## KCoS2 (R-3m, No. 166)
HSE06 results
calculated band gap: 2.25 eV

## antimony orthophosphate (P2_1/m, No. 11)
r2SCAN results
calculated band gap: 4.68 eV

## K2ZnS2 (Ibam)
r2SCAN results
calculated band gap: 3.29 eV
measured: optical gap 3.9 eV (powder, diffuse reflectance)

## MgGaIO6 (P312, No. 149)
HSE06 results
calculated band gap: 2.79 eV

## monoclinic yttrium oxide hydroxide
r2SCAN results
calculated band gap: 4.78 eV

## SrCuSb (P6_3/mmc, No. 194)
HSE06 results
calculated band gap: 0.40 eV

## ordered Rb0.25K0.75Se (C2, No. 5)
HSE06 results
calculated band gap: 2.52 eV

## NaTaTe2 (P31m)
HSE06 results
calculated band gap: 0.85 eV

## RaBaO2 (Fd-3m, No. 227)
HSE06 results
calculated band gap: 3.19 eV

## Cs3Tl2Br9 (P-3m1)
HSE06 results
calculated band gap: 0.89 eV

## tetragonal scheelite bismuth vanadium tetraoxide (I4_1/a, No. 88)
HSE06 results
calculated band gap: 3.24 eV

## LiNbOCl4 (C2, No. 5)
HSE06 results
calculated band gap: 3.74 eV

## La2Rh3 (Cmce)
r²SCAN+rVV10 results
calculated band gap: 0.00 eV

## PbThI6 (P-31c, No. 163)
r2SCAN results
calculated band gap: 2.74 eV

## NaRaAl4O6N (P6_3mc, No. 186)
PBEsol results
calculated band gap: 4.30 eV

## CsDy(SO4)2 (P-3m1, No. 164)
HSE06 results
remark: 4f levels left out
calculated band gap: 7.34 eV

## InZrTe2 (R3m, No. 160)
r²SCAN+rVV10 results
calculated band gap: 0.00 eV

## tetrasodium silicate (P-42_1c, No. 114)
HSE06 results
calculated band gap: 5.10 eV

## Cd(OH)2·2H2O (C2/m, No. 12)
r²SCAN+rVV10 results
calculated band gap: 3.33 eV

## MgTiN2 (R-3m, No. 166)
TASK results
calculated band gap: 0.93 eV

## half-Heusler NiZnSb
PBE results
calculated band gap: 0.00 eV

## Ba2FeTiO6 (P4/mmm)
r²SCAN+U results
calculated band gap: 0.00 eV

## YBi2O4I (P4/mmm, No. 123)
HSE06 results
calculated band gap: 2.18 eV

## CsYS2 (R-3m)
HSE06 results
calculated band gap: 3.10 eV